Computed values

According to r2SCAN, monoclinic PbTa2O6 [Pm, monoclinic] has a formation enthalpy of -2.7 eV/atom. At the Boltzmann equation in r2SCAN level, triclinic CsGaSi7Te12 [P1, triclinic] (temperature: 300) shows an average phonon linewidth-to-frequency ratio at 300 K from the Boltzmann transport equation with r2SCAN of 9.81 %. According to r2SCAN+rVV10, a (001)-oriented surface of orthorhombic BeGaAsTe [Pmn21, orthorhombic] (remark: may be polar) has a surface energy of 0.6 J m-2. According to Boltzmann equation in r2SCAN, ZnSi2S [R3m] (temperature: 300, grain: 20) has a mean κ_lat at T = 300 K obtained by solving the phonon Boltzmann equation with r2SCAN force constants of 19.81 W m⁻¹ K⁻¹, a minimum over directions of the lattice thermal conductivity κl at 300 K from r2SCAN Boltzmann transport of 17.28 W m⁻¹ K⁻¹, a highest-to-lowest directional ratio of lattice thermal conductivity κl at 300 K obtained by solving the BTE with r2SCAN force constants of 1.22, an average phonon linewidth-to-frequency ratio at 300 K from the Boltzmann transport equation with r2SCAN of 0.92 %, a relative coherence contribution to the lattice thermal conductivity at 300 K (BTE, r2SCAN) of 0.38 % and a r2SCAN orientationally averaged lattice thermal conductivity κ_lat for 20 nm grains at 300 K of 5.3 W m⁻¹ K⁻¹. At the AMSET in r2SCAN with spin-orbit coupling level, zinc-blende BSb (temperature: 300, carriers: electrons, doping: 19) shows a S (AMSET, ne = 10¹⁹ cm⁻³, T = 300 K) of -345 uV/K. According to r2SCAN+rVV10, rhombohedral MgGa2Se2Br2 [R-3m, rhombohedral] has a formation enthalpy of -1.1 eV/atom. At the r2SCAN with the gap of HSE06, with independent particles level, monoclinic ordered LaZr0.5Ti0.5O2N [P21, monoclinic] shows a film extinction coefficient at 532 nm of 0.15 and a n_film(532 nm) of 2.89. According to r2SCAN, orthorhombic SrPbAl4O8 [Pmn21, orthorhombic] has a magnetic moment per atom of 0.0 μB/atom. According to r2SCAN, trigonal Tc7Ni [P-3m1, trigonal] has a formation enthalpy of 0.0 eV/atom. At the r2SCAN level, Ti3MnFe8Ga4 [P4mm] shows a G-modulus of 59 GPa and an E of 151 GPa. According to r2SCAN+rVV10, hexagonal TlTaW2Se6 [P-62m, hexagonal] has a magnetic moment per atom of 0.0 μB/atom. At the HSE06 level, monoclinic GeBr2 [P21/m, monoclinic] shows a calculated Eg^dir of 1.78 eV and a calculated band gap with SOC of 1.75 eV. According to r2SCAN, cubic BeWO4 [F-43m, cubic] has a magnetic moment per atom of 0.0 μB/atom. According to r2SCAN, tetragonal MgTiON [P4/mmm, tetragonal] has a formation enthalpy of -2.3 eV/atom. According to HSE06, monoclinic YTa3N6 [P21/m, monoclinic] has a calculated band gap of 1.3 eV. According to r2SCAN, tetragonal ZnAl4 [I4/m, tetragonal] has a V/N of 16 Å³/atom. According to r2SCAN+rVV10, ScSnSe3 [P-31m] has a density ρ of 4.92 g/cm3, a signed distance to the hull of all other phases (positive above) of 144 meV/atom and an atomisation energy per atom of 4.23 eV/atom. At the optB86b-vdW level, trigonal InSbSeS2 [P3m1, trigonal] shows a formation enthalpy of -0.4 eV/atom. According to HSE06, trigonal Sb4Te3 [P-3m1, trigonal] (remark: without spin-orbit coupling) has a calculated band gap of 0.0 eV. According to r2SCAN, C49-TiSi2 has a V/N of 14 Å³/atom. When TiSi2 (Fddd) is measured, the volume is 14.14 Å³/atom (diffraction). At the r2SCAN+rVV10 level, hexagonal VC [P63/mmc, hexagonal] shows a bandwidth of hyperbolic dispersion of 0.00 eV, a C* value in CIELAB colour space of 3, a lightness L* of 78, an a* of 1, a b* value of 3 and a minimum plasma energy over polarizations of 3.19 eV. At the r2SCAN level, a (105)-oriented surface of tetragonal MgZrN2 [I41/amd, tetragonal] shows a surface energy of 1.6 J m-2. According to PBEsol, Ti3Pd2InO [Fd-3m] has a compression modulus of 171 GPa. At the Boltzmann equation in r2SCAN level, orthorhombic ordered Sn0.5Ge0.5O2 [Cmmm, orthorhombic] (temperature: 300) shows a mean κ_lat at T = 300 K obtained by solving the phonon Boltzmann equation with r2SCAN force constants of 32.98 W m⁻¹ K⁻¹, a r2SCAN phonon thermal conductivity κph in the direction of poorest heat conduction at 300 K of 26.3 W m⁻¹ K⁻¹, a highest-to-lowest directional ratio of lattice thermal conductivity κl at 300 K obtained by solving the BTE with r2SCAN force constants of 1.45, an average phonon linewidth-to-frequency ratio at 300 K from the Boltzmann transport equation with r2SCAN of 1.05 % and a relative coherence contribution to the lattice thermal conductivity at 300 K (BTE, r2SCAN) of 0.82 %.